Calculated properties

formula & space group & case & lab value & functional & remark & volume [Å³ per atom] \\
\hline
strontium indium phosphide (SrIn2P2) & P6_3/mmc & -3% uniaxial deformation along [0001] & unstrained SrIn2P2 (P63/mmc): volume 25.86 Å³/atom (90 K, diffraction) & DFT-PBEsol & - & 25.3 \\
CuAu-ordered GaAlAs2 & P-4m2 & -1% uniaxial strain along [001] & - & GFN1-xTB (tight binding) & - & 22.7 \\
VNb2CN2 & P-3m1 & - & - & SevenNet-0 (machine-learned potential) & - & 10.5 \\
InAl3AsBi3 & Cm & +2.4% (001) biaxial strain & - & DFT-PBEsol & - & 31.5 \\
Pb8S3Se5 & P2/m & - & - & DFT (LDA) & - & 27.2 \\
tin antimonide & P-6m2 & - & SnSb (Fm-3m): volume 28.79 Å³/atom (diffraction) & DFT-PBE & - & 27.7 \\
CdSnO2 & P4/nmm & at 0.5 GPa & - & r2SCAN+rVV10 & - & 15.7 \\
B2NP & Pmm2 & at 0.5 GPa & - & DFT (LDA) & - & 11.6 \\
lanthanum antimonide (La5Sb3) & P6_3/mcm & - & - & MACE-MPA-0 (machine-learned potential) & - & 32.8 \\
ordered W0.5Mo0.5S3 & P4/mmm & - & - & DFT-PBE & - & 25.7 \\
zirconium tantalum silicide (ZrTaSi4) & C2/m & - & - & DFT-PBEsol & - & 15.5 \\
HfNbCN & P4/mmm & +1.5% biaxial strain in the (001) plane & - & SevenNet-0 (machine-learned potential) & - & 11.9 \\
ordered Ga0.4Al0.6Sb & Cm & -1.5% (001) biaxial strain & - & PET-OMat-S (machine-learned potential) & - & 29.6 \\
sulfur & P3_121 & - & S (Fddd): volume 25.76 Å³/atom (298 K, diffraction) & r2SCAN+rVV10 & - & 24.7 \\
ordered Mg0.75Cd0.25O & Pm-3m & - & - & PET-OMat-S (machine-learned potential) & - & 11.0 \\
Al3P2As & P3m1 & -1% uniaxial deformation along [0001] & - & PBE+D3(BJ) & - & 21.0 \\
ordered Si0.5Sn0.5 & Pmma & - & - & GFN1-xTB (tight binding) & - & 26.9 \\
lanthanum mercury lead silicide (La2HgPbSi2) & Imm2 & +1.5% uniaxial deformation along [100] & - & DFT-PBEsol & - & 25.4 \\
GeSnO4 & Pmmm & - & - & DFT-PBE & - & 11.2 \\
aluminum zirconium nitride (AlZrN2) & P-3m1 & - & - & PET-OMat-S (machine-learned potential) & - & 10.7 \\
elpasolite cesium sodium yttrium chloride & - & - & volume 30.97 Å³/atom (diffraction) & CHGNet 0.3.0+D3(BJ) (machine-learned potential) & - & 30.8 \\
titanium dioxide & P6_222 & -2% (10-10) biaxial strain & unstrained TiO2 (P42/mnm): volume 10.40 Å³/atom (diffraction) & DFT-PBE & - & 19.9 \\
Al2ZnGeO6 & P-6m2 & - & - & rev-vdW-DF2 & - & 10.6 \\
ordered In0.25Ga0.25Al0.5N & I-4 & at 5 GPa & - & PET-OMAD-S (machine-learned potential) & - & 11.5 \\
VW & R-3m & - & - & PET-OMat-S (machine-learned potential) & - & 15.2 \\
rock-salt germanium monosulfide & Fm-3m & at 2 GPa & GeS (Pnma) at ambient pressure: volume 20.48 Å³/atom (diffraction) & PBE+SOC & - & 19.5 \\
monoclinic NaOH & P21/m & +2% biaxial strain in the (001) plane & unstrained NaOH (P21/m): volume 10.98 Å³/atom (diffraction) & PET-MAD-S 1.6 (machine-learned potential) & doubtful: it relaxed to a cell whose proportions differ from the given one's by over 8% & 10.1 \\
Zn3S2Se & P3m1 & - & - & DFT-PBEsol & - & 20.3 \\
Cu2O & Pn-3m & +2% biaxial strain in the (111) plane & unstrained Cu2O (Pn-3m): volume 12.96 Å³/atom (diffraction) & rigid-ion Morse (force field) & - & 13.1 \\
Sn3Ge4SeTe6 & Cm & - & - & DFT-PBEsol & - & 27.6 \\
intermetallic Pd4AuAgSn4 & Pm & - & - & DFT-r2SCAN & - & 19.5 \\
C40 chromium disilicide & - & +3% uniaxial deformation along [0001] & unstrained CrSi2 (P6422): volume 12.02 Å³/atom (diffraction) & vdW-DF-cx & - & 12.0 \\